Simulation summary

c-boron nitride, under biaxial strain of -0.5% in the (111) plane
functional: BLYP+D3(BJ)
volume per atom: 6.0 Å³ per atom
lab value: unstrained BN (F-43m): volume 5.91 Å³/atom (diffraction)

Si3C in P3m1, at 6 GPa
functional: PET-MAD-S 1.6 (machine-learned potential)
volume per atom: 13.9 Å³ per atom

Pd<sub>2</sub>PtSn in P4/mmm, under biaxial strain of -1.5% in the (001) plane
functional: rVV10
volume per atom: 16.8 Å³ per atom

Cu<sub>2</sub>NiSn in Amm2
functional: SOGGA
volume per atom: 13.1 Å³ per atom
lab value: Cu2NiSn (Fm-3m): volume 13.26 Å³/atom (diffraction)

ordered W<sub>0.625</sub>Mo<sub>0.375</sub> in Im-3m
functional: r²SCAN
volume per atom: 15.8 Å³ per atom

CrAu5 in Cmmm, -2.25% biaxial strain in the (001) plane
functional: HSE
volume per atom: 17.1 Å³ per atom

RuB2 in Pmmn, +0.5% biaxial strain in the (010) plane
functional: r²SCAN
volume per atom: 9.0 Å³ per atom
lab value: unstrained RuB2 (Pmmn): volume 8.97 Å³/atom (diffraction)

BiMg<sub>2</sub>SbSr in P3m1
functional: r²SCAN
volume per atom: 31.2 Å³ per atom

CoSi<sub>2</sub> (cobalt disilicide) in I4/mcm
functional: HSE12
volume per atom: 11.6 Å³ per atom
lab value: CoSi2 (Fm-3m): volume 12.87 Å³/atom (diffraction)

YP2 in P6/mmm
functional: LDA
volume per atom: 17.7 Å³ per atom

Mo2AlC MAX phase in P63/mmc
functional: r2SCAN+SOC
volume per atom: 13.2 Å³ per atom

Sc3MgIn2 in P4/mmm
functional: HSE
volume per atom: 22.4 Å³ per atom

C<sub>2</sub>F<sub>6</sub>O<sub>3</sub> in P-1, at a pressure of 3 GPa
functional: HSE06+D3(BJ)
volume per atom: 10.7 Å³ per atom
lab value: C2F6O3 (P-1) at ambient pressure: volume 12.73 Å³/atom (diffraction)

CNTa<sub>4</sub> in P-3m1
functional: r2SCAN+SOC
volume per atom: 13.6 Å³ per atom

ScZn<sub>2</sub>Zr in P4/mmm
functional: SevenNet-0 (machine-learned potential)
volume per atom: 18.9 Å³ per atom

EuAgBi in P63mc
functional: SevenNet-0 (machine-learned potential)
volume per atom: 28.6 Å³ per atom
lab value: EuAgBi (P63/mmc): volume 27.94 Å³/atom (diffraction)